First-principles data

HfTaIr in Pmmn, orthorhombic by r²SCAN → colour CIELAB (L*) 78, colour CIELAB (a*) 2, colour CIELAB (b*) 5, colour CIELAB (C*) 5
Ag2HgF8 in P4/mcc, tetragonal by r²SCAN → distance to the next valence band 0.00 eV
Sr11Ru4O24 in I4_1/a, tetragonal by r²SCAN → nearest neighbours (Ru–O) 1.86 Å, nearest neighbours (Sr–O) 2.37 Å
indium monoselenide (InSe) in Pmmn, orthorhombic by r²SCAN+rVV10 → plasma frequency 2.49 eV, rms Fermi velocity 6.79 ×10⁵ m/s, resistivity times mean free path 57.4 ×10⁻¹⁶ Ω m², lowest plasma frequency 1.10 eV, highest plasma frequency 3.68 eV, resistivity times mean free path along best axis 27.0 ×10⁻¹⁶ Ω m²
Cs2Cu2P6O18·8H2O in P-1, triclinic by r²SCAN → elastic constant (C45) -2.6 GPa, elastic constant (C46) 1.4 GPa, elastic constant (C56) 0.4 GPa
NiTeI2 in P2_1/m, monoclinic by r²SCAN+U+rVV10 → hole density of states mass 0.86 m_e, effective density of valence states at 300 K 2e+19 per cm³, distance to the next valence band of its spin 0.13 eV
Rb2CrSnBr6 in I4/mmm, tetragonal by r²SCAN+U+rVV10 → plasma frequency 1.44 eV, rms Fermi velocity 4.23 ×10⁵ m/s, resistivity times mean free path 110 ×10⁻¹⁶ Ω m², lowest plasma frequency 1.42 eV, highest plasma frequency 1.46 eV, resistivity times mean free path along best axis 84.9 ×10⁻¹⁶ Ω m²
potassium hydrogen difluoride (KHF2) in R-3m, rhombohedral by HSE06 → theoretical least direct gap 8.73 eV, theoretical band gap with spin-orbit coupling 8.71 eV
Tl6MnCl8 in Fm-3m, cubic by r²SCAN+U+rVV10 → net moment 0.3 μB per atom
BaRh6SiSb3 in P-6m2, hexagonal by r²SCAN → energy of formation -0.6 eV per atom
HoRhGe in Pnma, orthorhombic by r²SCAN → resistivity times mean free path along worst axis 28.3 ×10⁻¹⁶ Ω m²
La2YCu2Ga2 in R-3m, rhombohedral by r²SCAN → unscreened plasma energy of free electrons 3.38 eV, least unscreened plasma energy over polarisations 3.19 eV, lowest plasmon 12.11 eV, plasmonic quality −ε1/ε2 at 633 nm 0.39, sunlight absorbed by an opaque piece 38 %, daylight through a 10 nm film 24 %
Mg4Ag15Sn in P4/mmm, tetragonal by r²SCAN → interband ε2 (0.5 eV) 84, interband ε2 (0.75 eV) 24, interband ε2 (1 eV) 12, interband ε2 (1.25 eV) 8.7, interband ε2 (1.5 eV) 6.4, interband ε2 (2 eV) 3.3
Cs3Fe2Cl9 in P-3m1 by HSE06 → sizes of the largest moments within atomic spheres (Fe) 4.03 μB, sizes of the largest moments within atomic spheres (Cl) 0.14 μB [experiment: Cs3Fe2Cl9 (hexagonal, P63/mmc): ordered moment 4.23 μB (for Fe, 1.6 K, powder neutron diffraction)]
LaScNi2Ge2 in P-3m1, trigonal by r²SCAN → nearest neighbours (Ni–Ge) 2.44 Å, nearest neighbours (Sc–Ni) 2.72 Å, nearest neighbours (La–Ge) 3.20 Å
IrPt3Si4 in Pm, monoclinic, 193Ir Mössbauer resonance by r²SCAN → isomer shift against Ir metal (Ir) -0.31 mm/s
Rb2MnP2S6 in P2_1/c, monoclinic by r²SCAN+rVV10 → quadrupole coupling size (Mn) 8.46 MHz, highest NQR line (Mn) 2.33 MHz, field gradient Vzz (P) -1.17 ×10²¹ V/m², field gradient's asymmetry (P) 0.22
KNiScCl6 in P312, trigonal by r²SCAN+U+rVV10 → band centre from the valence band top (filled shells, Cl 3p) -1.56 eV
Hg4Se3S in Pmn21 by r²SCAN+rVV10 → states at the Fermi level per eV per atom of its element (Hg 5d) 0.001, states at the Fermi level per eV per atom of its element (Se 4p) 0.009, states at the Fermi level per eV per atom of its element (S 3p) 0.008
ThCoSn in P-62m, hexagonal by r²SCAN → nearest neighbours (Co–Sn) 2.72 Å, nearest neighbours (Th–Co) 3.00 Å
ZrPd3Al2 in P4/mmm, tetragonal by r²SCAN → states at the Fermi level per eV per atom of its element (Zr 4d) 1.38, states at the Fermi level per eV per atom of its element (Pd 4d) 0.23, states at the Fermi level per eV per atom of its element (Al 3p) 0.27
Ca2La3Mg2 in Cmmm, orthorhombic by r²SCAN → states at the Fermi level 1.06 per eV per atom
NbWPd in P4/nmm, tetragonal by r²SCAN → field gradient Vzz (Pd) -7.56 ×10²¹ V/m², field gradient's asymmetry (Pd) 0.00, quadrupole coupling size (Pd) 121 MHz, highest NQR line (Pd) 36.2 MHz
Mg3Au4 in I4/mmm, tetragonal by r²SCAN → states at Fermi level with spin-orbit coupling 0.27 per eV per atom